Simulation summary

HSE run on BaAg2SiS4 (space group I-42m) finished: calculated energy gap = 2.01 eV [experiment: band gap = 2.2 eV (powder, diffuse reflectance)]
r²SCANh run on AlSbTe (space group Ima2) finished: calculated energy gap = 2.08 eV
HSE06+D3 run on AgInTe2 chalcopyrite finished: calculated energy gap = 1.12 eV [experiment: band gap = 0.96 eV (chalcopyrite)]
HSE run on KCuBr4 (space group P21/c) finished: calculated energy gap = 1.36 eV